Simulation summary

DFT-r2SCAN gives Mg4Pt3H6 in Im-3m, #229 a formation energy of -0.55 eV per atom.
DFT-r2SCAN predicts that NaMoSi2O6 in I4/m has a calculated band gap Eg of 2.28 eV.
r2SCAN+U predicts that double perovskite Sr2CoUO6 has an atomic volume of 13.8 Å³ per atom.
DFT-r2SCAN gives ZnBe3ReN5 in Cc, #9 a density ρ of 6.22 g/cm3 and an atomization energy per atom of 5.06 eV per atom.
r2SCANh predicts that LiBO2 (lithium metaborate) in R-3m, #166 has a calculated minimum direct energy gap of 6.11 eV, a density ρ of 2.03 g/cm3 and a formation energy with respect to competing phases of 270 meV per atom. When LiBO2 (P21/c) is measured, the optical gap is 7.56 eV (vacuum-UV transmission cutoff) and the density is 2.18 g/cm³.
r2SCAN+rVV10 gives CsTlSnTe3 in Cmcm a formation energy of -0.54 eV per atom.
DFT-r2SCAN gives YAu2 in I4/mmm, #139 a bulk elastic modulus of 108 GPa.
DFT-PBE gives MnRhIr2 in P4/mmm a net magnetic moment μ of 0.00 μB/atom.
DFT-r2SCAN gives Cs2SrTa2O7 in I4/mmm, #139 an elastic shear modulus of 48 GPa and an E-modulus of 117 GPa.
DFT-r2SCAN gives MgPdAl in Pnma, #62 an atomic volume of 16.7 Å³ per atom.
r2SCAN+U gives Ba2TiSi2O7Te in P4bm an atomic volume of 16.1 Å³ per atom.
r2SCAN+U predicts that Na3V3O8 in P-3m1, #164 has an atomic volume of 12.6 Å³ per atom.
DFT-r2SCAN gives Na6Si2O6(O2) in P1 a net magnetic moment μ of 0.00 μB/atom.
DFT-r2SCAN predicts that Ti3Os in Pm-3n, #223 has a density ρ of 8.87 g/cm3, a formation energy with respect to competing phases of 123 meV per atom, an atomization energy per atom of 5.86 eV per atom and a Fermi-level density of states of 1.12 per eV per atom.
an optimally tuned hybrid (PBE-based, with a spin-orbit correction) gives tetragonal bismuth oxide bromide in P4/nmm, #129 an excess of the minimum direct energy gap over Eg as predicted by the optimally tuned hybrid of 0.26 eV.
r2SCAN+rVV10 gives Ag2NiO2 in C2/m, #12 a density ρ of 8.65 g/cm3, a formation energy with respect to competing phases of 25 meV per atom, an atomization energy per atom of 4.04 eV per atom and a Fermi-level density of states of 0.32 per eV per atom.